First-principles data

formula & space group & system & theory & result & experimental value \\
\hline
MgSeO4 & I-4 & - & GGA-PBEsol & computed lowest direct bandgap 4.077 eV & - \\
Cd1 In4 O8 Zn1 & R3m, #160 & - & HSE & computed lowest direct bandgap 2.112 eV & - \\
As1 Ga2 Sb1 & Cm, #8 & - & CAM-B3LYP & computed lowest direct bandgap 2.995 eV & GaAs0.5Sb0.5 (alloy, F-43m): band gap 0.81 eV \\
chalcopyrite AgGaSe₂ & I4̄2d, #122 & - & GW (G₀W₀@HSE06) & computed lowest direct bandgap 1.688 eV & band gap 1.79 eV (single crystal, 80 K, optical absorption edge) \\
KN3 & R-3m & - & GGA-PBEsol & computed lowest direct bandgap 4.563 eV & - \\
As1 Ba4 F1 Se2 & P2/m, #10 & - & DSH & computed lowest direct bandgap 1.836 eV & - \\
Ge1 Mg1 N2 & I4̄2d, #122 & - & RS-DDH & computed lowest direct bandgap 4.251 eV & Ge1 Mg1 N2 (Pna21): band gap 4.28 eV (film, optical transmittance) \\
F4 La2 O2 Sr1 & I4/mmm, #139 & - & LDA & computed lowest direct bandgap 2.926 eV & - \\
B2 C1 Se1 & I4̄2d, #122 & on the lattice of B2CS & HSE & computed lowest direct bandgap 1.500 eV & - \\
Cd1 S1 & R3m, #160 & - & r²SCAN & computed lowest direct bandgap 1.571 eV & Cd1 S1 (P63mc): band gap 2.42 eV \\
Ba1 O6 Sn1 W1 & P312, #149 & - & DD-RSH-CAM & computed lowest direct bandgap 5.507 eV & - \\
PbGe2Br6 & C2/m & - & evGW0@r2SCAN & computed lowest direct bandgap 3.577 eV & - \\
As3 Hg1 Mg1 P1 Si2 & P1, #1 & - & HSE & computed lowest direct bandgap 1.748 eV; directional harmonic mean hole mass ⟨1/mh*⟩⁻¹ 0.264 mₑ & - \\
beta-AgAlO₂ & - & +3% uniaxial strain along [001] & r²SCAN & computed lowest direct bandgap 1.450 eV & - \\
Mg3 Se5 Zn2 & I4̄m2, #119 & - & HSE & computed lowest direct bandgap 2.996 eV & - \\
MgBe5S2Te4 & P3m1 & +3% uniaxial strain along [0001], other dimensions held & HSE & computed lowest direct bandgap 1.597 eV; E(ε) − E(0) 8.226 meV per atom; uniaxial tensile stress (negative in compression) 4.054 GPa & - \\
As1 P1 Te3 & Cm, #8 & - & LDA & computed lowest direct bandgap 0.382 eV & - \\
scheelite-type CaMoO4 & I41/a & +1% biaxial strain in the (001) plane & SCAN & computed lowest direct bandgap 3.750 eV & unstrained CaMoO4 (tetragonal scheelite, I41/a): band gap 4.5 eV (single crystal, optical absorption) \\
PtO2 & P63mc & - & HLE16 & computed lowest direct bandgap 2.090 eV & - \\
As1 Au1 Cs2 & Cmcm, #63 & -0.75% biaxial strain in the (001) plane & DD-RSH-CAM & computed lowest direct bandgap 1.955 eV & - \\
Ir1 K1 S2 & P3m1, #156 & - & TASK & computed lowest direct bandgap 2.085 eV & - \\
In2Ga3P4Sb & R3m & - & HSE & computed lowest direct bandgap 0.359 eV; directional harmonic mean hole mass ⟨1/mh*⟩⁻¹ 0.187 mₑ & - \\
MgCdHg2Se4 & Cm & - & HSE & computed lowest direct bandgap 0.868 eV & - \\
F6 In1 Na2 Tl1 & R3, #146 & +1.5% shear strain between [0001] and [11-20] & r²SCAN & computed lowest direct bandgap 4.688 eV & - \\